We ran DFT (PBE) on cubic BaZrO$_3$ (initial space group: Pm-3m) (remark: doubtful: it includes the strain energy of another functional's geometry) and found that its energy of formation is -3.28 eV per atom. In experiments on it, the formation enthalpy is -1780 kJ/mol, or -3.68 eV/atom (cubic perovskite, powder, 298.15 K, emf third-law analysis combined with binary oxide data).